DFT results

| Formula | Symmetry | System | measured | Functional | Calculated band gap [eV] |
|---|---|---|---|---|---|
| BaPdCdGa | R3m, No. 160 | +2% uniaxial strain along [0001] | - | r²SCAN+SOC | 0.00 |
| BeHgZnSe3 | Imm2, No. 44 | on the lattice of BeHgZnS3 | - | DFT-HSE06 | 2.10 |
| Cd4MgSeTe4 | I-4m2, No. 119 | - | - | DFT (LDA) | 0.83 |
| In2GaN3 | P-3m1 | +1.5% uniaxial strain along [0001], other dimensions held | - | TASK | 1.25 |
| In2Ga4AlP7 | Imm2, No. 44 | +2% uniaxial strain along [100] | - | DFT-PBEsol | 1.05 |
| SrPbHf2O6 | Imm2, No. 44 | - | - | DFT-HSE06 | 4.63 |
| Ba2HgO2Cl2 | C2/m, No. 12 | - | - | DSH | 6.80 |
| Mo2B | P-31m, No. 162 | - | Mo2B (I4/mcm): band gap = 0 eV (a metal, no gap) | DFT-HSE06 | 0.00 |
| hcp Pb | P63/mmc | started as hcp | Pb (Fm-3m): band gap = 0 eV (a metal, no gap) | WC | 0.00 |
| SrMg2PAs | P3m1, No. 156 | on the lattice of CaMg2PAs | - | M08-HX | 3.74 |
| Na3TeF | Pm-3m | at 4 GPa | - | DFT-HSE06 | 3.71 |
| ordered Rb2S0.5Se0.5 | P4/mmm, No. 123 | -1% biaxial strain in the (001) plane | - | HSE03+SOC | 2.52 |
| TaGa2Al3 | P-4m2 | on the lattice of HfGa2Al3 | - | HISS | 0.00 |
| TaW3 | Immm, No. 71 | +1% biaxial strain in the (001) plane | - | DFT-HSE06 | 0.00 |
| NaRbBi2S4 | C2, No. 5 | - | - | optB86b-vdW | 1.53 |
| ordered In2Se2.5S0.5 | Cm, No. 8 | +2.4% uniaxial strain along [010], other dimensions held | - | HSE06+D3(BJ) | 1.06 |